Mg2FeV4O2(PO4)4(OH)2 (P-1) was studied in r²SCAN+U (remark: the magnetic order is undecided), where its largest local moment equals 3.50 μ_B, its μ_0M_s equals 0.39 T and its energetic preference for ferromagnetism over the lowest-lying alternative ordering equals 0.0 meV per magnetic atom.

Within r²SCAN, monoclinic strontium tin niobium nitride SrSnNbN3 (#9) is found to have a ρ of 4.61 g/cm^3, an energy above the convex hull of competing phases of 81 meV atom⁻¹ and an atomization energy per atom of 5.11 eV/atom.

tetragonal FeO2 (iron dioxide) (#136) (double counting: following, bands: pbesol, kelvin: 600) was studied in PBEsol+DMFT at 600 K, where its proportion of states on the magnetic ions at that gap's poorer edge equals 58 %.

Within r²SCAN, Cs36CrAg17Bi18 (P-1) (remark: the magnetic order is undecided) is found to have a largest local moment of 4.15 μ_B, a μ_0M_s of 0.02 T and an energetic preference for ferromagnetism over the lowest-lying alternative ordering of 0.0 meV per magnetic atom.

Within r²SCAN+U, tetragonal lithium yttrium vanadium oxide LiYVO4 (#113) is found to have a theoretical direct gap E_g^dir of 1.53 eV.

tetragonal copper oxide Cu4O3 (#141) was studied in r²SCAN+U, where its volume equals 11.9 Å^3/atom. As measured, it has a volume of 12.09 Å³/atom (diffraction).

orthorhombic gadolinium iridium oxide GdIrO3 (#62) was studied in r²SCAN, where its ρ equals 11.32 g/cm^3, its energy above the convex hull of competing phases equals 155 meV atom⁻¹ and its atomization energy per atom equals 6.09 eV/atom.

Within r²SCAN, orthorhombic barium cobalt nitride BaCoN (#57) is found to have a theoretical direct gap E_g^dir of 0.29 eV.

Within r²SCAN, hexagonal zirconium iron germanide ZrFe5Ge (#194) is found to have a ρ of 7.62 g/cm^3, an energy above the convex hull of competing phases of 208 meV atom⁻¹, an atomization energy per atom of 4.76 eV/atom and a DOS(E_F) of 0.45 per eV per atom.

monoclinic manganese rhodium zirconium oxide MnRhZrO5 (#14) was studied in r²SCAN+U (remark: the magnetic order is undecided), where its largest local moment equals 3.56 μ_B, its μ_0M_s equals 0.00 T and its energetic preference for ferromagnetism over the lowest-lying alternative ordering equals -7 meV per magnetic atom.

Within r²SCAN, orthorhombic hafnium silicide HfSi6 (#63) is found to have a ρ of 4.49 g/cm^3, an energy above the convex hull of competing phases of 494 meV atom⁻¹, an atomization energy per atom of 4.66 eV/atom and a DOS(E_F) of 0.50 per eV per atom.

Ti3Mo (R-3m) was studied in r²SCAN, where its largest local moment equals 1.10 μ_B, its μ_0M_s equals 0.49 T, its abs(P(E_F)) equals 25 % and its energetic preference for ferromagnetism over the lowest-lying alternative ordering equals 30.1 meV per magnetic atom.

cubic RhSbSe (#198) was studied in r²SCAN+rVV10, where its ρ equals 8.46 g/cm^3, its energy above the convex hull of competing phases equals -133 meV atom⁻¹ and its atomization energy per atom equals 4.42 eV/atom. Measurements on RhSbSe (P213) find a density of 8.56 g/cm³ (pyrite type, 298 K, ordered, X-ray density).

Within r²SCAN+rVV10, cubic Be7C2N2 (#227) is found to have a bulk modulus B of 215 GPa.

LaCoC (P4/mmm) (double counting: fixed, bands: pbesol, kelvin: 600) was studied in PBEsol+DMFT at 600 K with a fixed double counting, paramagnetic, where its paramagnetic DMFT band gap equals 0.0 eV, its ratio of the DMFT effective mass to the band mass equals 2.57, its coefficient of the T-linear electronic heat capacity per formula unit in DMFT equals 28.9 mJ/(mol K²), its maximum persistent local moment μ_loc (one Cartesian component, paramagnetic DMFT) equals 0.74 μ_B and its largest DMFT instantaneous on-site magnetic moment (z component) equals 1.57 μ_B.

NaOsO3 (R-3) was studied in r²SCAN, where its ρ equals 6.93 g/cm^3, its energy above the convex hull of competing phases equals 34 meV atom⁻¹ and its atomization energy per atom equals 4.95 eV/atom.

tetragonal intermetallic V2NiIn5 (#127) was studied in LDA, where its ΔE_f equals 0.04 eV/atom.

Sr2Bi2NiMnGe2O12 (Cc) was studied in r²SCAN, where its ΔE_f equals -1.95 eV/atom.

hexagonal lithium chromium sulfide LiCrS2 (#186) was studied in r²SCAN, where its magnetization M equals 0.00 μB per atom.

Within r²SCAN, tetragonal niobium silicide Nb5Si2 (#137) is found to have a volume of 16.9 Å^3/atom.

tetragonal intermetallic W3Co2Al (#123) was studied in r²SCAN, where its largest local moment equals 1.39 μ_B, its μ_0M_s equals 0.00 T, its abs(P(E_F)) equals 0.00 % and its energetic preference for ferromagnetism over the lowest-lying alternative ordering equals -28 meV per magnetic atom.

Within r²SCAN, monoclinic manganese ruthenium copper arsenide MnRuCu3As (#11) is found to have a volume of 13.2 Å^3/atom.

Within r²SCAN, MgHfTi2C2 (P63/mmc) is found to have a ρ of 6.06 g/cm^3, an energy above the convex hull of competing phases of 41 meV atom⁻¹, an atomization energy per atom of 6.16 eV/atom and a DOS(E_F) of 0.39 per eV per atom.

rhombohedral Ca2C2S (#166) was studied in a learned potential, on a structure that the potential relaxed and DFT didn't, where its volume after relaxation with a machine-learning interatomic potential instead of DFT equals 19.25 Å^3/atom, its MLIP formation energy (MLIP-relaxed structure, no DFT relaxation) equals -1.059 eV/atom and its MLP-predicted formation energy with respect to competing phases for a structure relaxed by the MLP only, without DFT equals 49 meV atom⁻¹.